AlIn2N3 (Imm2)
functional: PET-OMat-S (machine-learned potential)
volume: 14.0 Å³ per atom

alpha-Bi, (0001)-plane biaxial strain: -0.5%
functional: r²SCAN
volume: 36.6 Å³ per atom
experiment: unstrained Bi (R-3m): volume 34.99 Å³/atom (4 K, diffraction)